Computed values

Task: estimate the revPBE+D3 result for hcp cadmium.
Answer: atomic volume 21 Å³/atom
Measurements on it find a volume of 21.59 Å³/atom (diffraction).

Task: estimate the B3LYP result for PrPt (Pnma).
Answer: atomic volume 26 Å³/atom

Task: estimate the AM05 result for Na2Ti3O7 (sodium trititanate) (P2_1/m).
Answer: atomic volume 12 Å³/atom
In the lab, Na2Ti3O7 (P21/m) shows a volume of 12.16 Å³/atom (diffraction).

Q: What does vdW-DF2 give for KV2O4(IO3)3 (Ima2)?
A: The atomic volume is 16 Å³/atom.
In experiments on KV2O4(IO3)3 (Ima2), the volume is 15.30 Å³/atom (293 K, diffraction).

Task: estimate the LDA result for hafnium indium carbide MAX phase.
Answer: atomic volume 17 Å³/atom

Task: estimate the revTPSS result for chalcopyrite AgFeSe2 (I-42d).
Answer: atomic volume 23 Å³/atom

Task: estimate the PET-OMATPES (a learned potential that was trained on r2SCAN), at its own relaxed structure and not DFT's result for rock-salt YN (Fm-3m).
Answer: atomic volume 15 Å³/atom
Experimentally, it has a volume of 14.65 Å³/atom (diffraction).

Task: estimate the PBE+D3 result for CoFe2O4 (Imma) (remark: D3 may have made this false).
Answer: atomic volume 10 Å³/atom

Q: What does PBE give for Rh2FeSn (I4/mmm)?
A: The atomic volume is 15 Å³/atom.

Task: estimate the OFR2 result for full-Heusler Co2MnSi.
Answer: atomic volume 11 Å³/atom
When Co2MnSi (Fm-3m) is measured, the volume is 11.09 Å³/atom (diffraction).

Task: estimate the r2SCAN0 result for Ti5Si3 (pentatitanium trisilicide) (P6_3/mcm).
Answer: atomic volume 15 Å³/atom
As measured, it has a volume of 15.57 Å³/atom (diffraction).

Task: estimate the r2SCAN result for BiPS4 (bismuth thiophosphate) (Ibca).
Answer: atomic volume 25 Å³/atom
Experimentally, BiPS4 (Ibca) has a volume of 24.13 Å³/atom (diffraction).

Q: What does RPBE give for Co2MnSn (Fm-3m)?
A: The atomic volume is 14 Å³/atom.
In the lab, it shows a volume of 13.57 Å³/atom (diffraction).

Q: What does HSE06 give for CsBi3Se5 (Pnma)?
A: The atomic volume is 33 Å³/atom.
In the lab, it shows a volume of 32.86 Å³/atom (293 K, diffraction).

Q: What does PBE0 give for BaEr2CuO5 (Er211) (Pnma)?
A: The atomic volume is 13 Å³/atom.
Experiment gives it a volume of 13.53 Å³/atom (diffraction).

Q: What does revTPSS give for δ-niobium nitride?
A: The atomic volume is 11 Å³/atom.
As measured, it has a volume of 10.47 Å³/atom (diffraction).

Task: estimate the HSEsol result for B2 YAu.
Answer: atomic volume 23 Å³/atom
Measurements on YAu (Pm-3m) find a volume of 22.54 Å³/atom (diffraction).

Q: What does rVV10 give for KNb3O8 (potassium triniobate) (Cmcm)?
A: The atomic volume is 15 Å³/atom.
In experiments on it, the volume is 14.91 Å³/atom (diffraction).

Q: What does HSE06+D3 give for AuCu3-type YbIn3?
A: The atomic volume is 23 Å³/atom.
As measured, it has a volume of 24.60 Å³/atom (diffraction).

Task: estimate the vdW-DF2 result for AlB2-type MgB2 (P6/mmm).
Answer: atomic volume 10 Å³/atom
As measured, it has a volume of 9.68 Å³/atom (diffraction).

Q: What does revPBE+D3 give for CrC6O6 (chromium hexacarbonyl) (Pnma) (remark: D3 may have made this false)?
A: The atomic volume is 16 Å³/atom.
Measurements on it find a volume of 14.88 Å³/atom (11 K, diffraction).

Task: estimate the BEEF-vdW result for MnBr2 (manganese(II) bromide) (P-3m1).
Answer: atomic volume 30 Å³/atom

Q: What does r2SCAN+D4 give for TlSe-type thallium indium ditelluride?
A: The atomic volume is 34 Å³/atom.
As measured, it has a volume of 32.28 Å³/atom (diffraction).

Q: What does vdW-DF3-opt2 give for L12 ScPt3?
A: The atomic volume is 16 Å³/atom.
Experimentally, it has a volume of 15.50 Å³/atom (diffraction).

Task: estimate the PBEsol result for tetragonal CsAuBr3 perovskite.
Answer: atomic volume 33 Å³/atom

Q: What does revPBE+D3 give for scheelite-type strontium molybdate?
A: The atomic volume is 15 Å³/atom.
When it is measured, the volume is 14.71 Å³/atom (diffraction).

Task: estimate the HSE06+D3 result for magnetoplumbite-type strontium hexaferrite (remark: D3 may have made this false).
Answer: atomic volume 11 Å³/atom
As measured, it has a volume of 10.39 Å³/atom (diffraction).

Task: estimate the B3LYP result for Pb5S2I6 (C2/m) (remark: it relaxed far from the starting structure).
Answer: atomic volume 43 Å³/atom
Measurements on it find a volume of 35.26 Å³/atom (diffraction).

Q: What does MACE-MPA-0 (a learned potential that was trained on PBE), at its own relaxed structure and not DFT's give for PdSn2 (I4_1/acd)?
A: The atomic volume is 22 Å³/atom.
In experiments on PdSn2 (I41/acd), the volume is 21.37 Å³/atom (diffraction).

Task: estimate the LDA result for LuSi (lutetium monosilicide) (Cmcm).
Answer: atomic volume 19 Å³/atom

Task: estimate the PBEsol, at 300 K with vibrations, on the crystal relaxed again in that result for chalcopyrite CdGeAs2 (I-42d).
Answer: atomic volume 25 Å³/atom

Q: What does rVV10 give for D022 titanium trialuminide (I4/mmm)?
A: The atomic volume is 16 Å³/atom.